Calculated properties

At the MACE-MPA-0 (machine-learned potential) level, a nanosheet of BiInS3 (using the BiInSe3 cell parameters) (remark: without LO-TO splitting) shows a highest phonon wavenumber at q = 0 (without LO–TO splitting) of 297 1/cm.
According to PBEsol, cubic perovskite CsF3Hg (+2.4% (001) biaxial strain, out-of-plane dimension fixed) (remark: without LO-TO splitting) has a highest phonon wavenumber at q = 0 (without LO–TO splitting) of 348 1/cm.
According to rSCAN, cubic NiSi2 (Fm-3m) (remark: without LO-TO splitting) has a highest phonon wavenumber at q = 0 (without LO–TO splitting) of 330 1/cm.
According to SevenNet-l3i5 (machine-learned potential), tetragonal O6Sn2TiZr (P4/mmm) (remark: without LO-TO splitting) has a highest phonon wavenumber at q = 0 (without LO–TO splitting) of 756 1/cm.
According to EAM (force field), trigonal CoFePt (P3m1) (remark: without LO-TO splitting) has a highest phonon wavenumber at q = 0 (without LO–TO splitting) of 274 1/cm.
At the PBE level, vacancy-ordered double perovskite Rb2PdCl6 (Fm-3m) (remark: without LO-TO splitting) shows a highest phonon wavenumber at q = 0 (without LO–TO splitting) of 323 1/cm.
According to PBEsol, B2 PtSc (remark: without LO-TO splitting) has a highest phonon wavenumber at q = 0 (without LO–TO splitting) of 169 1/cm.
At the MACE-MPA-0 (machine-learned potential) level, AlB2-type B2V (-3% (0001) biaxial strain, out-of-plane dimension fixed) (remark: without LO-TO splitting) shows a highest phonon wavenumber at q = 0 (without LO–TO splitting) of 1005 1/cm.
At the PBEsol level, cubic BaMgO6SrTe (F-43m) (remark: without LO-TO splitting) shows a highest phonon wavenumber at q = 0 (without LO–TO splitting) of 747 1/cm.
According to PET-OMAD-S (machine-learned potential), Lu (P63/mmc) (-2.25% uniaxial strain along [0001]) (remark: without LO-TO splitting) has a highest phonon wavenumber at q = 0 (without LO–TO splitting) of 121 1/cm.
According to PBEsol, MgCd2ZnS4 (P3m1) (-3.6% uniaxial strain along [11-20]) (remark: without LO-TO splitting) has a highest phonon wavenumber at q = 0 (without LO–TO splitting) of 380 1/cm.
According to PBE, CoCu2 (P-3m1) (on the lattice of PtCu2) (remark: without LO-TO splitting) has a highest phonon wavenumber at q = 0 (without LO–TO splitting) of 193 1/cm.
At the MACE-MPA-0+D3(BJ) (machine-learned potential) level, a nanosheet of Sc2Se2Te (strained +2.4% along both in-plane axes) (remark: without LO-TO splitting) shows a highest phonon wavenumber at q = 0 (without LO–TO splitting) of 269 1/cm.
At the MACE-MPA-0 (machine-learned potential) level, L10 PdPt (P4/mmm) (-1.5% (001) biaxial strain, out-of-plane dimension fixed) (remark: without LO-TO splitting) shows a highest phonon wavenumber at q = 0 (without LO–TO splitting) of 205 1/cm.
Experiment gives S2W (P63/mmc) a highest zone-centre phonon of 438 cm⁻¹ (at 300 K, by infrared reflectance, on a pressed pellet). At the PBE+D3(BJ) level, hexagonal S2W (P63/mmc) ((0001)-plane biaxial strain: -3%) (remark: without LO-TO splitting) shows a highest phonon wavenumber at q = 0 (without LO–TO splitting) of 450 1/cm.
In the lab, In2O3 (Ia-3) shows a highest zone-centre phonon of 636 cm⁻¹ (at 10 K, by Raman spectroscopy, on a single crystal). At the PBEsol level, Rh2O3(III)-type In2O3 (remark: without LO-TO splitting) shows a highest phonon wavenumber at q = 0 (without LO–TO splitting) of 595 1/cm.
At the PET-OMAD-S+D3(BJ) (machine-learned potential) level, hexagonal AlBNSb (P-6m2) (remark: without LO-TO splitting) shows a highest phonon wavenumber at q = 0 (without LO–TO splitting) of 917 1/cm.
According to SevenNet-0 (machine-learned potential), orthorhombic Bi4Ca3In2 (Pnnm) (remark: without LO-TO splitting) has a highest phonon wavenumber at q = 0 (without LO–TO splitting) of 130 1/cm.
According to PBEsol, rhombohedral InO3Sc (R3m) (remark: without LO-TO splitting) has a highest phonon wavenumber at q = 0 (without LO–TO splitting) of 597 1/cm.
According to MACE-MPA-0 (machine-learned potential), rhombohedral Al6InP2Sb5 (R3m) (remark: without LO-TO splitting) has a highest phonon wavenumber at q = 0 (without LO–TO splitting) of 399 1/cm.
According to MACE-MPA-0 (machine-learned potential), rhombohedral CGa2O (R-3m) (remark: without LO-TO splitting) has a highest phonon wavenumber at q = 0 (without LO–TO splitting) of 377 1/cm.
According to PET-MAD-S 1.6 (machine-learned potential), monoclinic Mg4S3Te (Cm) (remark: without LO-TO splitting) has a highest phonon wavenumber at q = 0 (without LO–TO splitting) of 345 1/cm.
At the MS2 level, SiSn (F-43m) (remark: without LO-TO splitting) shows a highest phonon wavenumber at q = 0 (without LO–TO splitting) of 359 1/cm.
When PbTe (rocksalt, Fm-3m) at ambient pressure is measured, the highest zone-centre phonon is 31.46 cm⁻¹ (296 K, inelastic neutron scattering). At the PBEsol level, B1 PbTe (at p = 1.5 GPa) (remark: without LO-TO splitting) shows a highest phonon wavenumber at q = 0 (without LO–TO splitting) of 57 1/cm.